DFT results

DFT (PBEsol) predicts that hafnium nitride (space group P6$_3$/mmc) has a lattice constant a of 3.120 Å, a lattice constant c of 5.379 Å, a density of 14.10 g/cm³ and a mean distance to the nearest neighbour of 2.248 Å. In the lab, HfN (Fm-3m) shows a density of 13.8 g/cm³.

DFT (PBEsol) predicts that CoPd$_2$NiGe$_4$ (space group Pm) has a lattice constant a of 5.560 Å, a lattice constant b of 3.423 Å, a lattice constant c of 6.057 Å, a density of 8.944 g/cm³, a mean distance to the nearest neighbour of 2.394 Å and a β of the conventional cell of 90.12 °.

DFT-LDA predicts that ScPb$_2$VO$_6$ (space group Amm2) has a lattice constant a of 7.538 Å, a lattice constant b of 5.761 Å, a lattice constant c of 5.955 Å, a density of 7.786 g/cm³ and a mean distance to the nearest neighbour of 1.941 Å.

DFT (PBE) gives Ga4AlAs3Sb2 (space group Cm) a lattice constant a of 13.91 Å, a lattice constant b of 4.199 Å, a lattice constant c of 10.27 Å, a density of 4.927 g/cm³, a mean distance to the nearest neighbour of 2.526 Å and a β of the conventional cell of 119.6 °.

DFT (PBEsol) predicts that 1T-palladium diselenide (space group P$\bar{3}$m1) (under an applied pressure of 3 GPa) has a lattice constant a of 3.725 Å, a lattice constant c of 4.632 Å, a density of 7.887 g/cm³, a mean distance to the nearest neighbour of 2.503 Å and a mean distance from the Se site to its 3 nearest neighbours of 2.503 Å. When PdSe2 (distorted pyrite-type orthorhombic, Pbca) at ambient pressure is measured, the density is 6.77 g/cm³.

DFT (PBE) gives hexagonal cesium cadmium bromide (+2% uniaxial deformation along [11$\bar{2}$0]) a lattice constant a of 7.895 Å, a lattice constant c of 6.900 Å, a density of 4.269 g/cm³, a mean distance to the nearest neighbour of 3.039 Å, a shortest distance from Cd to its first shell of neighbours of 2.810 Å and a longest distance from Cd to its first shell of neighbours of 2.821 Å. In the lab, unstrained CsCdBr3 (hexagonal, P63/mmc) shows a = 7.681, c = 6.726 Å and a density of 4.77 g/cm³.

rev-vdW-DF2 gives ordered MoS$_{1.25}$Se$_{0.75}$ (space group P3m1) (+2% equibiaxial strain in (0001)) a lattice constant a of 3.281 Å, a lattice constant c of 24.92 Å, a density of 5.581 g/cm³, a mean distance to the nearest neighbour of 2.458 Å, a shortest distance from Mo to its first shell of neighbours of 2.426 Å and a longest distance from Mo to its first shell of neighbours of 2.543 Å.

r2SCAN meta-GGA predicts that NbWAl$_{10}$ (space group P312) (+1% equibiaxial strain in (0001)) has a lattice constant a of 4.955 Å, a lattice constant c of 8.878 Å, a density of 4.807 g/cm³, a mean distance to the nearest neighbour of 2.753 Å, a shortest distance from W to its first shell of neighbours of 2.739 Å and a longest distance from W to its first shell of neighbours of 2.861 Å.

DFT (PBEsol) predicts that ordered In$_{0.75}$Ga$_{0.25}$As (space group Pmm2) has a lattice constant a of 4.226 Å, a lattice constant b of 8.480 Å, a lattice constant c of 5.982 Å, a density of 5.529 g/cm³ and a mean distance to the nearest neighbour of 2.548 Å.

r2SCAN meta-GGA gives Ag$_2$CuSn (space group P2$_1$/m) (-2.25% equibiaxial strain in (010)) a lattice constant a of 4.800 Å, a lattice constant b of 4.688 Å, a lattice constant c of 6.046 Å, a density of 9.717 g/cm³, a mean distance to the nearest neighbour of 2.736 Å and a shortest distance from Sn to its first shell of neighbours of 2.678 Å.

DFT (PBEsol) gives GaAlP2 (space group P-4m2) a lattice constant a of 3.860 Å, a lattice constant c of 10.89 Å, a density of 3.246 g/cm³ and a mean distance to the nearest neighbour of 2.361 Å.

DFT (PBEsol) gives CrTaSe$_4$ (space group Cmmm) a lattice constant a of 8.439 Å, a lattice constant b of 8.624 Å, a lattice constant c of 3.546 Å, a density of 7.063 g/cm³ and a mean distance to the nearest neighbour of 2.469 Å.

DFT (PBE) predicts that ScInN2 (space group C2/m) has a lattice constant a of 10.82 Å, a lattice constant b of 3.270 Å, a lattice constant c of 5.640 Å, a density of 6.332 g/cm³ and a mean distance to the nearest neighbour of 2.280 Å.

DFT (PBEsol) gives Ta$_2$W$_3$Ge$_5$Si$_5$ (space group Cm) (-1.2% uniaxial deformation along [010]) a lattice constant a of 8.119 Å, a lattice constant b of 4.589 Å, a lattice constant c of 12.27 Å, a density of 10.90 g/cm³, a mean distance to the nearest neighbour of 2.638 Å and a shortest distance from Ta to its first shell of neighbours of 2.645 Å.

rev-vdW-DF2 predicts that Sn2MgO3 (space group P4/nmm) has a lattice constant a of 3.916 Å, a lattice constant c of 13.79 Å, a density of 4.864 g/cm³, a mean distance to the nearest neighbour of 2.165 Å, a shortest distance from Mg to its first shell of neighbours of 1.965 Å and a longest distance from Mg to its first shell of neighbours of 1.965 Å.

r2SCAN meta-GGA gives Ti$_3$Al$_5$ (space group Pmmm) a lattice constant a of 3.901 Å, a lattice constant b of 4.020 Å, a lattice constant c of 8.070 Å, a density of 3.654 g/cm³, a mean distance to the nearest neighbour of 2.752 Å and a shortest distance from Ti to its first shell of neighbours of 2.721 Å.

r2SCAN meta-GGA gives CrVO4-type iron phosphate (treated as non-magnetic) a lattice constant a of 5.081 Å, a lattice constant b of 7.647 Å, a lattice constant c of 5.945 Å, a density of 4.337 g/cm³ and a mean distance to the nearest neighbour of 1.591 Å. Measurements on FePO4 (Cmcm) find a = 5.231, b = 7.774, c = 6.333 Å (neutron powder diffraction, on the paper's own axes). Measurements on FePO4 (ε, Cmcm) find a density of 3.86 g/cm³ (average of three determinations, metastable high-pressure phase, crystal structure).

DFT (PBEsol) gives GaB$_5$P$_3$As$_3$ (space group P3m1) (+1.5% uniaxial deformation along [0001]) a lattice constant a of 3.338 Å, a lattice constant c of 17.25 Å, a density of 4.403 g/cm³, a mean distance to the nearest neighbour of 2.047 Å, a shortest distance from Ga to its first shell of neighbours of 2.319 Å and a longest distance from Ga to its first shell of neighbours of 2.444 Å.

DFT (PBEsol) predicts that 4H-zinc selenide (space group P6$_3$mc) (+3.6% equibiaxial strain in (0001)) has a lattice constant a of 4.127 Å, a lattice constant c of 12.77 Å, a density of 5.093 g/cm³, a mean distance to the nearest neighbour of 2.451 Å, a shortest distance from Se to its first shell of neighbours of 2.447 Å and a longest distance from Se to its first shell of neighbours of 2.496 Å. When unstrained ZnSe (F-43m) is measured, the density is 5.27 g/cm³ (Irtran 4).

r2SCAN meta-GGA gives WCu5 (space group P6322) (at 3 GPa) a lattice constant a of 4.446 Å, a lattice constant c of 8.530 Å, a density of 11.41 g/cm³, a mean distance to the nearest neighbour of 2.552 Å, a shortest distance from W to its first shell of neighbours of 2.567 Å and a longest distance from W to its first shell of neighbours of 2.602 Å.

DFT (PBEsol) predicts that chalcopyrite CuInSe2 (space group I-42d) (-0.75% biaxial strain in the (001) plane) has a lattice constant a of 5.724 Å, a lattice constant c of 11.72 Å, a density of 5.816 g/cm³, a mean distance to the nearest neighbour of 2.448 Å, a shortest distance from Se to its first shell of neighbours of 2.392 Å and a longest distance from Se to its first shell of neighbours of 2.615 Å. When unstrained CuInSe2 (chalcopyrite, I-42d) is measured, a = 5.782, c = 11.564 Å and the density is 5.77 g/cm³.

r2SCAN meta-GGA gives Nb$_7$MoN$_8$ (space group Pmm2) a lattice constant a of 2.959 Å, a lattice constant b of 11.17 Å, a lattice constant c of 5.118 Å, a density of 8.422 g/cm³, a mean distance to the nearest neighbour of 2.195 Å and a shortest distance from N to its first shell of neighbours of 2.177 Å.

DFT (PBE) predicts that ordered In$_{0.5}$Al$_{0.5}$N (space group Pmn2$_1$) (-3% equibiaxial strain in (001)) has a lattice constant a of 3.223 Å, a lattice constant b of 5.722 Å, a lattice constant c of 5.447 Å, a density of 5.614 g/cm³, a mean distance to the nearest neighbour of 1.933 Å and a shortest distance from In to its first shell of neighbours of 2.103 Å.

DFT (PBE) gives NaCuO (space group I4/mmm) a lattice constant a of 8.903 Å, a lattice constant c of 4.746 Å, a density of 3.621 g/cm³, a mean distance to the nearest neighbour of 2.031 Å, a shortest distance from O to its first shell of neighbours of 1.851 Å and a longest distance from O to its first shell of neighbours of 1.851 Å. In experiments on it, a = 8.861, c = 4.666 Å (diffraction).